{"compound": "hexagonal Zr6BSi2", "space_group": "P-62m", "method": "BLYP", "remark": "doubtful: it includes the strain energy of another functional's geometry", "heat of formation [eV/atom]": -0.52}
{"compound": "CaHe2ZrF6", "space_group": "Fm-3m", "method": "r2SCAN meta-GGA", "remark": "doubtful", "me* [m0]": 3.14}
{"compound": "CdZnSe2", "space_group": "R3m", "system": "-2% biaxial strain in the (0001) plane", "method": "r2SCAN meta-GGA", "lattice parameter a [Å]": 4.076, "unit cell dimension c [Å]": 20.91, "theoretical density [g/cm3]": 5.559, "nearest-neighbor distance averaged over all atoms [Å]": 2.489, "minimum distance from Se to its nearest neighbors [Å]": 2.437, "longest Se bond length in the first coordination shell [Å]": 2.636}
{"compound": "orthorhombic LuScS2F2", "space_group": "Imma", "method": "DFT (PBEsol)", "heat of formation [eV/atom]": -2.87}
{"compound": "rhombohedral In4BP2Sb3", "space_group": "R3m", "method": "r2SCAN meta-GGA", "heat of formation [eV/atom]": -0.04}
{"compound": "KCd2InTe4", "space_group": "I-42m", "method": "r2SCANh", "average volume per atom [A^3/atom]": 38.8}
{"compound": "NiAs-type SnCu", "system": "biaxially strained by +2% in the (0001) plane", "method": "r2SCAN+SOC", "density of states N(E) averaged over approximately EF ± 0.2 eV [states/eV per atom]": 0.323, "avg. Fermi velocity vF [10⁵ m/s]": 11.91, "mean biaxial stress (tension positive) [GPa]": 3.319}
{"compound": "hawleyite (cadmium(II) sulfide)", "system": "+6.75% shear deformation between [001] and [110]", "measured": "unstrained CdS (P63mc): static permittivity = 8.9 (300 K)", "method": "DFT (PBEsol)", "remark": "doubtful", "static dielectric constant ε0": 10.0}
{"compound": "hexagonal AsSeBr", "space_group": "P63mc", "method": "rev-vdW-DF2", "calculated minimum direct band gap [eV]": 1.169}
{"compound": "HfTa2Pt2S10", "space_group": "C2/m", "system": "-1.5% biaxial strain in the (100) plane", "method": "r2SCAN+D3(BJ)", "density of states N(E) averaged over approximately EF ± 0.4 eV [states/eV per atom]": 0.273, "E(ε) − E(0) [meV atom⁻¹]": 3.624, "mean biaxial stress (tension positive) [GPa]": -1.936}
{"compound": "rhombohedral LaH2I", "space_group": "R-3m", "system": "+4.5% shear deformation between [11-20] and [1-100]", "method": "HSE06+D3(BJ)", "lowest optical-branch frequency at the BZ center (negative for an imaginary mode) [cm-1]": 38.48}
{"compound": "TaVGe", "space_group": "I4/mmm", "method": "LDA (VWN)", "remark": "doubtful: it includes the strain energy of another functional's geometry", "E − E(P4/nmm) [meV atom⁻¹]": 14.15}
{"compound": "tetragonal BaAu3Ga", "space_group": "I4mm", "method": "TM", "density of states N(E) averaged over approximately EF ± 0.2 eV [states/eV per atom]": 0.481}
{"compound": "Au2InPdSb2", "space_group": "R3m", "method": "DFT-LDA", "remark": "doubtful: it includes the strain energy of another functional's geometry", "heat of formation [eV/atom]": -0.07}
{"compound": "hexagonal bismuth selenobromide (BiSeBr)", "space_group": "P63mc", "system": "(0001) in-plane biaxial strain of +2.25%, no out-of-plane cell relaxation", "measured": "BiSeBr (Pnma): highest zone-centre phonon = 180 cm⁻¹ (film, Raman)", "method": "HSE06+D3", "remark": "without LO-TO splitting", "highest-frequency Γ mode without LO–TO splitting [cm-1]": 182}
{"compound": "trigonal CdPbSeTe", "space_group": "P3m1", "system": "under an applied pressure of 3 GPa", "method": "r2SCAN+D3(BJ)", "lattice parameter a [Å]": 4.234, "unit cell dimension c [Å]": 15.84, "theoretical density [g/cm3]": 7.108, "nearest-neighbor distance averaged over all atoms [Å]": 2.771, "minimum distance from Pb to its nearest neighbors [Å]": 2.794, "longest Pb bond length in the first coordination shell [Å]": 2.991}
{"compound": "monoclinic SrCa3Ag6In2", "space_group": "Pm", "method": "PET-OMat-S (machine-learned potential)", "compression modulus [GPa]": 44}
{"compound": "orthorhombic MgHgZnTe3", "space_group": "Pmm2", "method": "DFT (PBEsol)", "compression modulus [GPa]": 42}
{"compound": "monoclinic Hg2Te2SeS3", "space_group": "Cm", "method": "HSE06+D3", "calculated Eg [eV]": 1.21}
{"compound": "orthorhombic Cu2MnSiSe2Te2", "space_group": "Fmm2", "method": "HISS", "magnetic moment [μB/atom]": 0.62}
{"compound": "orthorhombic sodium peroxide (NaO)", "space_group": "Immm", "method": "DFT (PBEsol)", "transverse sound velocity vt of the polycrystalline aggregate [km/s]": 3.235, "θD from elastic constants [K]": 454.7}
{"compound": "cubic BaSrAuAs", "space_group": "F-43m", "method": "HSE06 hybrid DFT", "remark": "without LO-TO splitting", "highest-frequency Γ mode without LO–TO splitting [cm-1]": 107}
{"compound": "CaAuAgGe2", "space_group": "F222", "method": "DFT (PBEsol)", "calculated Eg [eV]": 0.00}
{"compound": "tetragonal MgNb2Ru3", "space_group": "P4/mmm", "method": "mBEEF", "average volume per atom [A^3/atom]": 15.4}
{"compound": "monoclinic Sc2B2O4SeS", "space_group": "Cm", "method": "SevenNet-0 (machine-learned potential)", "VRH shear modulus G [GPa]": 15.16, "E_VRH [GPa]": 41.78, "ν (Hill average)": 0.378, "longitudinal sound speed in the polycrystalline material [km/s]": 5.248, "transverse sound velocity vt of the polycrystalline aggregate [km/s]": 2.326, "θD from elastic constants [K]": 304.1}
{"compound": "orthorhombic Sr2Ag2AsPO8", "space_group": "Amm2", "system": "[010] axis strained uniaxially by -1%", "method": "DFT (PBEsol)", "remark": "without LO-TO splitting", "highest-frequency Γ mode without LO–TO splitting [cm-1]": 988}
{"compound": "tetragonal Li2HgBr4", "space_group": "I-42m", "system": "under an applied pressure of 0.5 GPa", "method": "HSE06 hybrid DFT", "calculated minimum direct band gap [eV]": 3.578}
{"compound": "cubic Pd3In", "space_group": "Pm-3m", "method": "OFR2", "density of states N(E) averaged over approximately EF ± 0.2 eV [states/eV per atom]": 0.806, "avg. Fermi velocity vF [10⁵ m/s]": 3.561}
{"compound": "double perovskite strontium aluminum tantalate", "system": "[001] axis strained uniaxially by +1.2%", "method": "r2SCAN meta-GGA", "E(ε) − E(0) [meV atom⁻¹]": 1.306, "tension-positive uniaxial stress [GPa]": 2.899}
{"compound": "rhombohedral Y2LuAlS6", "space_group": "R3", "system": "in the unit cell of Y2ScAlS6", "method": "r2SCAN meta-GGA", "static dielectric constant ε0": 15.2}
{"compound": "tetragonal TiNbGe", "space_group": "I4/mmm", "method": "HSEsol", "remark": "doubtful: it includes the strain energy of another functional's geometry", "E − E(P-62m) [meV atom⁻¹]": 70.77}
{"compound": "tetragonal ZrIn2Ga", "space_group": "I4/mmm", "system": "under an applied pressure of 1.5 GPa", "method": "PET-MAD-S 1.6 (machine-learned potential)", "lowest optical-branch frequency at the BZ center (negative for an imaginary mode) [cm-1]": 90.16}